Computed values

Crystal & Symmetry & Case & Theory & Remark & Result & experimental value \\
\hline
zinc tungsten oxide (ZnWO4) & P2/c, no. 13 & (001) slab, 7.4 Å thick film & PBE & - & electron affinity χ 5.5 eV & - \\
α-cristobalite-like carbon dioxide & - & (001) slab, 8.5 Å thick film & LDA & - & calculated smallest direct gap 5.675 eV & - \\
3R-tungsten(IV) sulfide & R3m, no. 160 & two-dimensional (2D) nanosheet, number of layers: 4 & PBE+D3(BJ) & - & energy of cleavage 0.6 J/m2 & - \\
CoCuSi2 & Pmc2_1, no. 26 & (010) slab, 11.3 Å thick film & PBEsol & - & mean distance to the closest neighbouring atom 2.293 angstrom; vertical distance between the film's topmost and bottommost nuclei 10.07 angstrom; minimum interatomic distance 2.240 angstrom & - \\
MgO & Fm-3m & (110) surface, 6.0 Å film & PBE+D3(BJ) & doubtful: it includes the strain energy of another functional's geometry & surface energy 2.6 J/m2 & MgO (Fm-3m): mean surface energy 1 J/m² (298 K, in vacuum or inert gas) \\
PdZn & R-3m & neutral Zn-on-Pd antisite, 32-atom cell & PBE & - & density of states within about 0.4 eV of the Fermi energy 0.339 states/eV per atom & - \\
HInO2 & Pmn2_1, no. 31 & - & PBEsol & - & calculated smallest direct gap 2.025 eV & optical gap 3.7 eV (at an unstated temperature, by diffuse reflectance, on a powder) \\
ordered Mg0.5Zn0.5O & P3m1, no. 156 & neutral vacancy on the Mg sublattice (site 1 of 3), pure-element reservoirs, 48-atom supercell & PBEsol & - & defect formation energy 7.7 eV & - \\
monoclinic magnesium wolframate & - & (010) slab, 5.8 Å thick film & PBEsol & - & electron affinity χ 3.4 eV & - \\
indium(II) selenide (InSe) & R3m, no. 160 & two-dimensional (2D) nanosheet, thickness 1 layer & LDA & - & energy of cleavage 0.2 J/m2 & - \\
orthorhombic ZnSiN2 & Pna21 & (010) surface, 9.5 Å film & PBE & - & calculated VBM–CBM gap 2.4 eV & - \\
titanium(III) nitride (TiN) & - & (110) slab, 5.9 Å thick film & PBEsol & - & density of states within about 0.2 eV of the Fermi energy 0.486 states/eV per atom & - \\
SnGe3Hf2N8 & Pm, no. 6 & - & HSE06@PBE & - & calculated VBM–CBM gap 2.2 eV & - \\
ReFe3 & P6_3/mmc, no. 194 & (0001) slab, 4.0 Å thick film & PBE & - & surface energy 2.7 J/m2 & - \\
ordered Sc0.5Al0.5N & R-3m, no. 166 & neutral Al-on-Sc antisite defect, biaxially strained by +2% in the (0001) plane ({111} in cubic notation), cell of 32 atoms, elemental reference states & PBE & doubtful: it includes the strain energy of another functional's geometry & defect formation energy 1.6 eV & - \\
ZrTi2C3 & P-3m1, no. 164 & substitutional P on the C site (next to 3 Ti and 3 Zr), 1 out of 12 & LDA & doubtful: it includes the strain energy of another functional's geometry & energy of substitution 0.6 eV & - \\